* zinc-blende InBi: r²SCAN isotropic average of the lattice thermal conductivity tensor at 300 K 8.396 W/m·K, average lattice thermal conductivity of the isotopically pure crystal at 300 K 8.401 W/m·K [measured: InBi (P4/nmm): thermal conductivity = 0.011 W/(cm K)]
* Mg$_2$ZnAs$_2$ (space group P3m1), (0001) in-plane biaxial strain of -1.5%: r²SCAN isotropic average of the lattice thermal conductivity tensor at 300 K 2.140 W/m·K, in-plane (⊥ c) lattice thermal conductivity at 300 K 2.553 W/m·K, c-axis lattice thermal conductivity at 300 K 1.313 W/m·K, average lattice thermal conductivity of the isotopically pure crystal at 300 K 2.164 W/m·K
* NbCoSi (space group F-43m), +3% uniaxial strain along [111]: PET-OMat-S (machine-learned potential) isotropic average of the lattice thermal conductivity tensor at 300 K 27.14 W/m·K, in-plane (⊥ c) lattice thermal conductivity at 300 K 27.67 W/m·K, c-axis lattice thermal conductivity at 300 K 26.08 W/m·K, average lattice thermal conductivity of the isotopically pure crystal at 300 K 27.26 W/m·K
* cubic CdTe: r²SCAN isotropic average of the lattice thermal conductivity tensor at 300 K 6.499 W/m·K, average lattice thermal conductivity of the isotopically pure crystal at 300 K 6.639 W/m·K [measured: thermal conductivity = 0.06 W/(cm K) (300 K)]
* anatase TiO$_2$, under uniaxial strain of +1.5% in the [110] direction: PET-MAD-S 1.6 (machine-learned potential) isotropic average of the lattice thermal conductivity tensor at 300 K 7.693 W/m·K, in-plane (⊥ c) lattice thermal conductivity at 300 K 9.299 W/m·K, c-axis lattice thermal conductivity at 300 K 4.481 W/m·K, average lattice thermal conductivity of the isotopically pure crystal at 300 K 7.713 W/m·K [measured: TiO2 (I41/amd): thermal conductivity = 13.9 W/(m K) (film, 345 nm, in the basal plane, 295 K, beam-offset time-domain thermoreflectance), thermal conductivity = 4.3 W/(m K) (film, 345 nm, along c, 295 K, time-domain thermoreflectance); TiO2 (anatase, I41/amd): thermal conductivity = 5.7 W/(m K) (300 nm polycrystalline sputtered film, through-thickness, electrical conductivity below 3 S/m, pulsed light heating thermoreflectance)]
* Al$_5$P$_4$As (space group I$\bar{4}$m2), at a pressure of 1 GPa: PET-OMat-S (machine-learned potential) isotropic average of the lattice thermal conductivity tensor at 300 K 43.36 W/m·K, in-plane (⊥ c) lattice thermal conductivity at 300 K 51.64 W/m·K, average lattice thermal conductivity of the isotopically pure crystal at 300 K 43.36 W/m·K
* HfSiO4 (space group I41/amd), +3% biaxial strain in the (001) plane: PET-OMat-S+D3(BJ) (machine-learned potential) isotropic average of the lattice thermal conductivity tensor at 300 K 13.67 W/m·K, in-plane (⊥ c) lattice thermal conductivity at 300 K 11.96 W/m·K, c-axis lattice thermal conductivity at 300 K 17.11 W/m·K, average lattice thermal conductivity of the isotopically pure crystal at 300 K 13.76 W/m·K [measured: unstrained HfSiO4 (I41/amd): thermal conductivity = 11 W/(m K) (polycrystal, 295 K), thermal conductivity = 13.3 W/(m K) (polycrystal, 97.6% dense, 303 K, laser flash and hot disk)]
* Na$_2$AgPO$_4$ (space group I$\bar{4}$2m): r²SCAN isotropic average of the lattice thermal conductivity tensor at 300 K 1.855 W/m·K, in-plane (⊥ c) lattice thermal conductivity at 300 K 2.010 W/m·K, c-axis lattice thermal conductivity at 300 K 1.543 W/m·K, average lattice thermal conductivity of the isotopically pure crystal at 300 K 1.856 W/m·K
* GaAl$_3$N$_4$ (space group R$\bar{3}$m), under uniaxial strain of -0.75% in the [1$\bar{1}$00] direction: PET-OMat-S (machine-learned potential) isotropic average of the lattice thermal conductivity tensor at 300 K 15.89 W/m·K, in-plane (⊥ c) lattice thermal conductivity at 300 K 19.25 W/m·K, c-axis lattice thermal conductivity at 300 K 9.195 W/m·K, average lattice thermal conductivity of the isotopically pure crystal at 300 K 15.96 W/m·K
* SnSi$_2$ (space group Imm2): PET-MAD-S 1.6 (machine-learned potential) isotropic average of the lattice thermal conductivity tensor at 300 K 45.00 W/m·K, average lattice thermal conductivity of the isotopically pure crystal at 300 K 51.49 W/m·K
* Zn2SeS (space group P-4m2), 4 + 4 superlattice: PET-OMat-S (machine-learned potential) isotropic average of the lattice thermal conductivity tensor at 300 K 10.25 W/m·K, in-plane (⊥ c) lattice thermal conductivity at 300 K 11.08 W/m·K, c-axis lattice thermal conductivity at 300 K 8.589 W/m·K, average lattice thermal conductivity of the isotopically pure crystal at 300 K 10.63 W/m·K
* ferroelectric LiNbO$_3$ (space group R3c), (0001) in-plane biaxial strain of -0.5%: PET-OMat-S+D3(BJ) (machine-learned potential) isotropic average of the lattice thermal conductivity tensor at 300 K 4.954 W/m·K, in-plane (⊥ c) lattice thermal conductivity at 300 K 4.537 W/m·K, c-axis lattice thermal conductivity at 300 K 5.787 W/m·K, average lattice thermal conductivity of the isotopically pure crystal at 300 K 4.965 W/m·K [measured: unstrained LiNbO3 (R3c): thermal conductivity = 4.6 W/(m K), thermal conductivity = 4.5 W/(m K) (single crystal, in the basal plane, 300 K), thermal conductivity = 4.4 W/(m K) (single crystal, along c, 300 K)]
* 2H-CuGaO$_2$ (space group P6$_3$/mmc): GGA-PBEsol isotropic average of the lattice thermal conductivity tensor at 300 K 28.34 W/m·K, in-plane (⊥ c) lattice thermal conductivity at 300 K 21.74 W/m·K, c-axis lattice thermal conductivity at 300 K 41.53 W/m·K, average lattice thermal conductivity of the isotopically pure crystal at 300 K 28.87 W/m·K
* MgZnO2 (space group C2/m), at 2.5 GPa: PET-MAD-S 1.6 (machine-learned potential) isotropic average of the lattice thermal conductivity tensor at 300 K 10.07 W/m·K, average lattice thermal conductivity of the isotopically pure crystal at 300 K 10.26 W/m·K
* half-Heusler YNiSb: PET-OMat-S (machine-learned potential) isotropic average of the lattice thermal conductivity tensor at 300 K 8.245 W/m·K, average lattice thermal conductivity of the isotopically pure crystal at 300 K 8.480 W/m·K [measured: thermal conductivity = 2.3 W/(m K) (300 K, lattice part)]
* SiSn (space group R$\bar{3}$m): r²SCAN (remark: doubtful; metallic, and in good metals electrons carry most of the heat; the lattice part leaves out scattering by electrons, so may be too high) isotropic average of the lattice thermal conductivity tensor at 300 K 14.89 W/m·K, c-axis lattice thermal conductivity at 300 K 10.31 W/m·K, average lattice thermal conductivity of the isotopically pure crystal at 300 K 15.50 W/m·K